First-principles data

crystal; space group; system; theory; V/N [A^3/atom]; measured
Sr₂ZnHg₃Al₄ intermetallic; No. 38; -; PBEsol; 22.2; -
cesium zinc antimonide CsZnSb; No. 160; -; LDA; 35.4; -
magnesium silver tin telluride MgAg₂SnTe₄; No. 82; +2.4% [100] uniaxial strain; MACE-MPA-0 (machine-learned potential); 34.8; -
In₅N₄P; No. 160; under 10 GPa pressure; WC; 16.3; -
AlB2-type TiB2; P6/mmm; -1.5% uniaxial strain along [11-20]; CHGNet 0.3.0 (machine-learned potential); 8.5; unstrained TiB2 (P6/mmm): volume 8.55 Å³/atom (diffraction)
B₂CSe; No. 122; under 5 GPa pressure; r2SCAN; 9.6; -
arsenopyrite-type IrN₂; -; -; r2SCAN; 9.2; -
Ge3S2Te; P-3m1; -; PBEsol; 21.1; -
barium calcium bismuth fluoride BaCaBiF; No. 129; -; HSE06; 30.8; -
PtPd₃ intermetallic; No. 139; -; LDA; 14.2; -
MgHf2; C2/m; -; r2SCAN; 22.5; -
ordered Si₀.₅Ge₀.₅; No. 156; (0001) in-plane biaxial strain of +1.5%; PET-MAD-S 1.6 (machine-learned potential); 21.9; -